Compound  Space group  System  Theory  Result  lab value
Sr2AuSb  Fm-3m, no. 225  -  HSE06  theoretical lowest direct band-gap energy E_dir 0.960 eV  -
thortveitite-type In2Ge2O7  C2/m  +3.6% shear strain between [100] and [010]  DD-RSH-CAM  theoretical lowest direct band-gap energy E_dir 5.643 eV  unstrained In2Ge2O7 (C2/m): band gap = 4.43 eV
ordered AlTlS0.5Se1.5  P3m1, no. 156  -2% biaxial strain in the (0001) plane  evGW0@r2SCAN  theoretical lowest direct band-gap energy E_dir 1.705 eV  -
InTe  R3m, no. 160  -  r2SCANh  theoretical lowest direct band-gap energy E_dir 1.107 eV  InTe (I4/mcm): band gap = 0.22 eV (polycrystal, optical absorption)
stannite Cu2ZnGeSe4  I-42m, no. 121  -1% biaxial strain in the (001) plane  HISS  theoretical lowest direct band-gap energy E_dir 1.451 eV; strain energy per atom 1.244 meV atom⁻¹; average in-plane stress (tensile positive) -0.921 GPa  unstrained Cu2ZnGeSe4 (I-4): band gap = 1.38 eV (powder, diffuse reflectance)
cubic diamond (C)  -  +2.25% shear strain between [001] and [110]  GFN1-xTB (tight binding)  theoretical lowest direct band-gap energy E_dir 5.719 eV  unstrained C (diamond, Fd-3m): smallest direct gap = 7.02 eV (single crystal, 295 K, reflectance)
Ca2Sc2O5  P4/mmm, no. 123  -  LDA (VWN)  theoretical lowest direct band-gap energy E_dir 2.243 eV  -
SrZrPb2O7  C2  -  HSE06  theoretical lowest direct band-gap energy E_dir 2.111 eV  -
double perovskite NaLa2TaO6  -  +2% uniaxial strain along [100]  HISS  theoretical lowest direct band-gap energy E_dir 6.653 eV  -
GaAlB2N4  R3m  +1% biaxial strain in the (0001) plane  mBEEF  theoretical lowest direct band-gap energy E_dir 4.090 eV  -
ZnIn2SnN4  I-4  -  HSE06  theoretical lowest direct band-gap energy E_dir 0.804 eV; hole eff. mass (directional harmonic avg.) 0.198 mₑ  -
B3N2P  C222, no. 21  -  GW (G0W0 from r2SCAN)  theoretical lowest direct band-gap energy E_dir 2.557 eV  -